Calculated properties

NiRh$_{2}$ [P$\bar{3}$m1] by DFT-PBEsol -> heat of formation 0.06 eV atom⁻¹
Y$_{8}$C$_{3}$NS$_{4}$ [R$\bar{3}$m], $\mathrm{V_{C}}^{0}$, relative to the pure elements, supercell of 32 atoms by DFT-r2SCAN -> formation energy 2.14 eV
In$_{5}$GeSe$_{2}$S$_{2}$ [C2/m] by DFT-r2SCAN -> mass per unit volume 6.157 g/cm3, average distance from each atom to its closest neighbor 2.787 angstrom, lattice parameter a 12.80 angstrom, cell parameter along the b axis 5.696 angstrom, c 9.069 angstrom, β angle of the conventional unit cell 134.9 deg
ordered Zr$_{2}$Ga$_{0.5}$Al$_{0.5}$ [P4/mcc] by HSEsol -> density of electronic states g(E) within roughly 0.4 eV on either side of the Fermi level 0.816 states/eV per atom
ZnAg$_{2}$SiO$_{4}$ [Pc], $\mathrm{Ru_{Ag}}$ (site 2 of 2), dopant: Ru, 25% by DFT-r2SCAN -> lattice parameter a 5.370 angstrom, cell parameter along the b axis 5.870 angstrom, c 7.999 angstrom, average distance from the dopant site to its 4 nearest neighbors 2.201 angstrom, ΔV/V (per-atom volumes) -2.252 %
W$_{3}$Nb(110) slab [Fm$\bar{3}$m], t$_{film}$ = 9.0 Å by WC -> workfunction 4.41 eV
Ge3Si2C [P3m1], neutral Ge-on-C antisite, 54-atom cell, from the pure elements by r2SCAN+rVV10 -> formation energy -2.24 eV
Na4LiI5 [Immm], (100) surface, 8.9 Å film by optB88-vdW -> E$_{vac}$ − E$_{VBM}$ 5.57 eV
W$_{4}$TaS$_{9}$Te [R3m], $\mathrm{F_{i}}^{0}$, calculated in a cell of 45 atoms by r2SCAN+rVV10 (remark: doubtful: the cells may differ in a second way, such as a distortion that only some of them made, so their differences needn't come from the stated change) -> maximum change in position of a host atom 1.807 angstrom
ruthenium diboride [Pmmn], $\mathrm{Mo_{Ru}}$, sublattice concentration 1/8 by TM (remark: doubtful: the average over energy may be far from the value at the Fermi level itself, and can even change the other way) -> density of electronic states g(E) within roughly 0.4 eV on either side of the Fermi level 0.204 states/eV per atom
TiSi3O8 [P3m1] by SevenNet-l3i5+D3(BJ) (machine-learned potential) -> heat of formation -2.79 eV atom⁻¹
Pb$_{6}$STe$_{2}$Se$_{3}$ [C2/m] by GFN1-xTB (tight binding) -> highest phonon frequency at q = 0 for the cell used in the calculation 243.8 cm⁻¹, enthalpy of mixing ΔH$_{mix}$ from the C2/m end members Pb$_{6}$STe$_{5}$ and Pb$_{6}$SSe$_{5}$ -7.661 meV atom⁻¹
yttrium orthovanadate [I4$_{1}$/amd], $\mathrm{Pt_{Y}}$, sublattice concentration 1/6 by DFT (LDA) (remark: doubtful) -> calculated largest gap near E$_{F}$ 1.873 eV [lab value: undoped YVO4 (I41/amd): optical gap 3.7 eV (powder, 295 K, inflection point of the photoluminescence excitation edge)]
Fe2Ni12AlGa [I4/mmm] by DFT (LDA) -> density of electronic states g(E) within roughly 0.4 eV on either side of the Fermi level 0.861 states/eV per atom, spin polarisation near the Fermi level -29.04 %, largest single-site spin moment (m$_{max}$) 2.726 μB
SnPbS$_{2}$ [P2$_{1}$/c], $\mathrm{In_{Pb}}$, sublattice concentration 1/8 by SevenNet-l3i5 (machine-learned potential) (remark: doubtful: it includes the strain energy of another functional's geometry) -> substitution energy E$_{sub}$ 0.43 eV
Ga$_{4}$Pd$_{3}$IrCa$_{2}$ [P$\bar{4}$m2], $\mathrm{Ir_{i}}^{0}$, calculated in a cell of 30 atoms by HSEsol -> density of electronic states g(E) within roughly 0.4 eV on either side of the Fermi level 0.318 states/eV per atom